First-principles data

compound & space group & system & functional & remark & result & observed \\
\hline
rock-salt HfN & Fm-3m & - & PBE & - & density of electronic states g(E) within roughly 0.2 eV on either side of the Fermi level 0.314 states/eV per atom; Fermi velocity averaged over the Fermi surface 10.63 10⁵ m/s; G_VRH 158.2 GPa; Hill-averaged Young's modulus 397.5 GPa; elastic constant C11 595.4 GPa; elastic constant C12 110.5 GPa & shear modulus 174 GPa (rock salt), Young's modulus 464 GPa (NaCl type), C11 679 GPa (295 K, neutron scattering), C12 119 GPa (295 K, neutron scattering) \\
Al2PAs & Cc & - & HSEsol & - & computed band gap E_g 2.06 eV & - \\
GdAgGe2O6 & C2/c & - & PBE+U & - & E_form -2.31 eV per atom & - \\
TaNb2CP2 & Cm & - & SevenNet-l3i5 (machine-learned potential) & - & G_VRH 96.22 GPa; Hill-averaged Young's modulus 252.6 GPa; ν (Hill average) 0.313; longitudinal sound speed in the polycrystalline material 6.524 km/s; polycrystalline shear wave velocity 3.406 km/s; Debye temperature from elastic constants 463.1 K & - \\
AlBN2 & Pmm2 & at a pressure of 4.5 GPa & r²SCAN & - & reciprocal of the direction-averaged inverse hole effective mass 1.214 m_e & - \\
double perovskite Ba2ZnMoO6 & - & - & HSE06@PBE & - & computed band gap E_g 4.14 eV & - \\
CdSiCl6 & - & sheet & PBE & - & ionization potential (IP) 7.60 eV & - \\
Ca2ZrSnO6 & P4/mmm & - & HSE06@PBE & - & computed band gap E_g 4.48 eV & - \\
CuAsF4 & R-3m & - & r²SCAN & - & E_form -1.58 eV per atom & - \\
molybdenum monophosphide (MoP) & P63/mmc & initially P63/mmc & revTPSS & doubtful: it includes the strain energy of another functional's geometry & E_form -0.67 eV per atom & - \\
rock-salt zirconium(III) nitride & Fm-3m & - & LDA+SOC & - & density of electronic states g(E) within roughly 0.2 eV on either side of the Fermi level 0.330 states/eV per atom; Fermi velocity averaged over the Fermi surface 10.26 10⁵ m/s & - \\
InAl2P3 & P3m1 & -2.4% biaxial strain parallel to (0001) & PBEsol & - & reciprocal of the direction-averaged inverse hole effective mass 0.306 m_e; strain energy 13.71 meV per atom; direction-averaged in-plane stress σ_ip (positive for tension) -4.274 GPa & - \\